Computed values

optB88-vdW run on layered TiLiS₂ in P3̄m1, No. 164 (remark: doubtful: it includes the strain energy of another functional's geometry) finished: formation energy = -1.65 eV per atom
rVV10 run on CSe2 in Pa-3 finished: formation energy = 1.48 eV per atom
r2SCAN run on MgCu2SiSSe3 in Cm, Cm order with 50% unlike pairs finished: energy relative to the Cm order with 67% unlike pairs = 20.13 meV/atom
PET-OMAD-S+D3(BJ) (machine-learned potential) run on O in Cmcm (remark: doubtful: it relaxed to a cell whose proportions differ from the given one's by over 8%) finished: volume = 13.2 Å³ per atom
B1WC run on RaAs₂O₆ in P3̄1m, No. 162, +1.6% uniaxial deformation along [11̄00] finished: calculated band gap = 4.87 eV
PBEsol run on Mg2LiAlSe4 in I-42m finished: elastic constant C13 = 38.34 GPa, elastic constant C33 = 54.20 GPa, elastic constant C44 = 24.05 GPa, Poisson's ratio (Hill average) = 0.337, longitudinal speed of sound in a polycrystal = 4.366 km/s, transverse speed of sound in a polycrystal = 2.164 km/s
r2SCAN run on Cu₂RhTi in I4/mmm, No. 139, +1.5% uniaxial deformation along [100] finished: density of states within about 0.2 eV of the Fermi level = 0.408 states/eV per atom, mean Fermi velocity = 3.910 10⁵ m/s, energy relative to the unstrained cell = 1.099 meV/atom, uniaxial stress, positive in tension = 1.758 GPa
HSE06 run on Co2NiPtAl4 in Pmm2 finished: calculated band gap = 0.00 eV
r2SCAN run on SrSnZr2O6 in R3 finished: volume = 15.9 Å³ per atom
rVV10 run on C5H10N2Se2 in C2/c finished: formation energy = -0.03 eV per atom
PBEsol run on Al₂Ti₆O in P3̄m1, No. 164 finished: formation energy = -0.90 eV per atom
r2SCAN+D3(BJ) run on C₇H₅NO₅ in P1̄, No. 2, (001)-plane biaxial strain: +1.5% finished: volume = 9.7 Å³ per atom; vs observed: unstrained C7H5NO5 (P-1): volume = 9.91 Å³/atom (120 K, diffraction)